1. Sc2AgSi2 (P4/mbm): WC average volume per atom 17.4 Å³ per atom
2. CuWTi (I4mm): PBEsol average volume per atom 14.3 Å³ per atom
3. TaInSeCl4 (C2): r2SCAN+SOC average volume per atom 28.9 Å³ per atom
4. Pb2TiZr3O4 (Amm2): HSE06 average volume per atom 16.3 Å³ per atom
5. trititanium tetranitride (Pnma): r²SCAN average volume per atom 10.0 Å³ per atom
6. Ga4NP2Sb (P3m1), uniaxial strain ε = -2% along [1-100]: MACE-MPA-0 (machine-learned potential) average volume per atom 20.2 Å³ per atom
7. zinc-blende SiGe, uniaxial strain ε = -0.5% along [110]: GFN1-xTB (tight binding) average volume per atom 23.1 Å³ per atom
8. Zn4Au (I4/mmm): HSE06 average volume per atom 15.6 Å³ per atom
9. WZrC2 (R-3m): r2SCAN+SOC average volume per atom 11.5 Å³ per atom
10. CB4Cl6O (R3m): r2SCAN+D3(BJ)-ATM average volume per atom 21.5 Å³ per atom [observed: volume = 22.69 Å³/atom (292 K, diffraction)]
11. chalcopyrite zinc germanium diarsenide, uniaxial strain ε = -2% along [100]: PBEsol+D3(BJ) average volume per atom 21.6 Å³ per atom [observed: unstrained ZnGeAs2 (I-42d): volume = 22.40 Å³/atom (diffraction)]
12. 2H-niobium(IV) sulfide, (0001) biaxial strain, ε = -2.4%: r2SCAN+rVV10 average volume per atom 18.8 Å³ per atom
13. CdMgSe2 (P-4m2): BLYP average volume per atom 30.0 Å³ per atom
14. Na2Te5 (C2/m): PBEsol average volume per atom 32.3 Å³ per atom
15. Cd3SbClI2 (Pm): PBEsol average volume per atom 37.3 Å³ per atom
16. Cu4CaP2 (R-3m), (0001) biaxial strain, ε = -0.5%: PET-OMAD-S (machine-learned potential) average volume per atom 14.2 Å³ per atom
17. Al3PBi2 (P3m1): PET-OMAD-S (machine-learned potential) average volume per atom 27.6 Å³ per atom
18. K6B2AsP3 (P1): PBEsol average volume per atom 28.6 Å³ per atom
19. sulfurous anhydride (Aea2): HSE06+D3(BJ) average volume per atom 18.1 Å³ per atom [observed: volume = 18.45 Å³/atom (143 K, diffraction)]
20. GaNbTiZr (Cmm2): BEEF-vdW average volume per atom 18.3 Å³ per atom
21. Y2S2Te (Immm): PET-OMat-S (machine-learned potential) average volume per atom 30.4 Å³ per atom
22. TiZrTe4 (P2/m): HSE06+D3(BJ) average volume per atom 26.1 Å³ per atom
23. Ag2KCsO4 (C2): HSE06 average volume per atom 23.5 Å³ per atom
24. Zn2CdMgS4 (I-42m), uniaxial strain ε = +1.5% along [110]: PBEsol average volume per atom 21.4 Å³ per atom
25. AgPF4 (P4/mmm): PBEsol+D3(BJ) average volume per atom 12.2 Å³ per atom
26. PdIr2Cr3Zr6 (Cmmm): r2SCAN+rVV10 average volume per atom 17.5 Å³ per atom
27. CdBeO2 (Pmn21): HSE06 average volume per atom 10.3 Å³ per atom
28. Mg5AsP7 (Cm): r²SCAN average volume per atom 18.6 Å³ per atom
29. CuMoTiHf (Imm2): SOGGA average volume per atom 15.7 Å³ per atom
30. CoZr2Si2 (C2/m), uniaxial strain ε = +0.8% along [010]: PBEsol average volume per atom 15.7 Å³ per atom
31. GaAgCl3Br (P1), uniaxial strain ε = -1% along [100]: HISS average volume per atom 32.9 Å³ per atom
32. beta-diarsenic tritelluride (R-3m), (0001) biaxial strain, ε = -1.6%: HSE06+D3(BJ) average volume per atom 25.6 Å³ per atom [observed: unstrained As2Te3 (C2/m): volume = 28.45 Å³/atom (diffraction)]